Computed values

| Formula | Space group | Case | experiment | Functional | Remark | Result |
|---|---|---|---|---|---|---|
| Zr2As3PS12 | Pm, No. 6 | applied [001]–[010] shear of +2.25% | - | DFT (PBE) | doubtful | mean high-frequency relative permittivity 7.039; zero-frequency electronic refractive index (directional average) 2.653 |
| chalcopyrite MgSiP2 | - | - | electronic permittivity 7.423 (single crystal, in the basal plane, ellipsometry) | DFT (PBEsol) | doubtful | mean high-frequency relative permittivity 8.856; zero-frequency electronic refractive index (directional average) 2.976 |
| NaI | Fm-3m | - | electronic permittivity 2.91 (rock-salt, square of optical refractive index), refractive index 1.774 (powder, at 589 nm, grain immersion in white light) | r2SCAN+D3(BJ)-ATM | - | mean high-frequency relative permittivity 3.210; zero-frequency electronic refractive index (directional average) 1.792; Δn (ne − no) 0.000 |
| t-ZrO2 | - | - | electronic permittivity 4.9 (tetragonal, average over directions); ZrO2 (phase not stated): size of the birefringence 0.07; ZrO2 (tetragonal, P42/nmc): refractive index 2.05 (film, visible region, approximate) | DFT (PBE) | - | mean high-frequency relative permittivity 5.519; zero-frequency electronic refractive index (directional average) 2.349; Δn (ne − no) -0.127 |
| PbSi3C4 | P3m1 | - | - | DFT (PBEsol) | doubtful | mean high-frequency relative permittivity 8.783 |
| ThZr2O6 | P-31m, No. 162 | - | - | DFT (PBEsol) | - | mean high-frequency relative permittivity 4.745; zero-frequency electronic refractive index (directional average) 2.178; Δn (ne − no) -0.146 |
| TiSiO4 | Cmmm | on the lattice of GeSiO4 | - | DFT (PBEsol) | doubtful | mean high-frequency relative permittivity 5.606; zero-frequency electronic refractive index (directional average) 2.368 |
| zinc blende InP | - | - | electronic permittivity 9.61 (300 K), refractive index 3.17 (at 1500 nm) | DFT (PBEsol) | doubtful | mean high-frequency relative permittivity 12.30; zero-frequency electronic refractive index (directional average) 3.507 |